First-principles data

At the DFT-r2SCAN level, barium calcium tungsten oxide (Ba2CaWO6) (space group I4/m) shows an a-axis lattice constant of 5.928 angstrom and a c of 8.440 angstrom. Experimentally, it has a = 5.936, c = 8.393 Å (powder X-ray diffraction). At the DFT-PBEsol level, TiAu2 (space group I4/mmm) shows an a-axis lattice constant of 3.412 angstrom, a c of 8.458 angstrom, a D_calc of 14.90 g/cm³, an average distance from each atom to its closest neighbor of 2.787 angstrom and a separation of the closest pair of atoms of 2.787 angstrom. In experiments on it, a = 3.43, c = 8.538 Å (diffraction). At the DFT-PBE level, Si at the Al position in Ga3AlAs4 (space group P3m1) (on 1 of 4 sublattice sites) shows an a-axis lattice constant of 4.080 angstrom, a c of 13.28 angstrom, a mean distance between the dopant and its 4 nearest neighbours of 2.453 angstrom and a volumetric strain based on volume per atom of 0.238 %. At the DFT-r2SCAN level, As at a substitutional site in germanium-I (doped with 3.12% arsenic) shows an a-axis lattice constant of 5.692 angstrom, a mean distance between the dopant and its 4 nearest neighbours of 2.513 angstrom and a volumetric strain based on volume per atom of 0.946 %. At the DFT-r2SCAN level, Te at the P position in 2H-aluminum monophosphide (doped with 6.25% tellurium) shows an a-axis lattice constant of 3.896 angstrom, a c of 6.387 angstrom, a mean distance between the dopant and its 4 nearest neighbours of 2.675 angstrom and a volumetric strain based on volume per atom of 2.096 %. At the DFT-r2SCAN level, Ti substituting for Cr in CdCr2Se4 (space group I41/amd) (1 in 8) shows an a-axis lattice constant of 7.672 angstrom, a c of 10.82 angstrom, a mean distance between the dopant and its 6 nearest neighbours of 2.607 angstrom and a volumetric strain based on volume per atom of 0.881 %. At the DFT-PBE level, TaNbGa6 (space group C2/m) shows an a-axis lattice constant of 9.580 angstrom, a lattice constant b of 3.833 angstrom, a c of 7.666 angstrom, a D_calc of 8.912 g/cm³, an average distance from each atom to its closest neighbor of 2.708 angstrom and a β angle of the conventional unit cell of 113.6 deg. At the DFT-PBE level, rutile molybdenum(IV) oxide shows an a-axis lattice constant of 4.668 angstrom, a c of 3.196 angstrom, a D_calc of 6.100 g/cm³, an average distance from each atom to its closest neighbor of 2.012 angstrom and a separation of the closest pair of atoms of 2.012 angstrom. When it is measured, a = 4.847, c = 2.814 Å (diffraction). When MoO2 (P21/c) is measured, the density is 6.47 g/cm³ (given as specific gravity). At the DFT-r2SCAN level, Hg substituting for Ga (next to 3 As and 1 Sb) in CuPt-ordered Ga2AsSb (space group R3m) (1 in 14) shows an a-axis lattice constant of 4.181 angstrom, a c of 20.66 angstrom, a mean distance between the dopant and its 4 nearest neighbours of 2.682 angstrom and a volumetric strain based on volume per atom of 0.851 %. According to DFT (LDA), La at the Ba position (site 1 of 2) in BaNbO3 (space group P6_3/mmc) (on 1 of 6 sublattice sites) has an a-axis lattice constant of 5.803 angstrom, a c of 13.91 angstrom, a mean distance between the dopant and its 12 nearest neighbours of 2.886 angstrom and a volumetric strain based on volume per atom of -0.844 %. At the DFT-PBEsol level, MgZn5Te6 (space group P1) shows an a-axis lattice constant of 4.315 angstrom, a lattice constant b of 7.111 angstrom and a c of 11.47 angstrom. According to DFT-PBE, P at the N position in Zr2AlN MAX phase (on 1 of 8 sublattice sites) has an a-axis lattice constant of 3.297 angstrom, a c of 14.43 angstrom, a mean distance between the dopant and its 6 nearest neighbours of 2.433 angstrom and a volumetric strain based on volume per atom of 2.923 %. At the DFT-PBEsol level, β-diplatinum silicide shows an a-axis lattice constant of 6.491 angstrom, a c of 3.544 angstrom, a D_calc of 16.11 g/cm³, an average distance from each atom to its closest neighbor of 2.420 angstrom and a mean Pt–neighbor distance (4 nearest neighbors) of 2.542 angstrom. When it is measured, a = 6.436, c = 3.569 Å (β, Fe2P type) and the density is 16.271 g/cm³ (β, Fe2P type, X-ray density). According to DFT-r2SCAN, Ti4AlC2As (space group P-6m2) has an a-axis lattice constant of 3.124 angstrom and a c of 12.90 angstrom. According to DFT-PBEsol, NiCu2Al3 (space group P-3m1) has an a-axis lattice constant of 4.132 angstrom, a c of 5.066 angstrom, a D_calc of 5.912 g/cm³, an average distance from each atom to its closest neighbor of 2.507 angstrom and a separation of the closest pair of atoms of 2.497 angstrom. At the DFT-PBEsol level, L10 NiFe shows an a-axis lattice constant of 2.466 angstrom, a c of 3.534 angstrom, a D_calc of 8.848 g/cm³, an average distance from each atom to its closest neighbor of 2.466 angstrom and a separation of the closest pair of atoms of 2.466 angstrom. Measurements on it find a = 2.533, c = 3.582 Å (tetrataenite, tetraauricupride type, primitive tetragonal cell, Z=1). Measurements on NiFe (tetrataenite, P4/mmm) find a density of 8.275 g/cm³ (calculated from cell).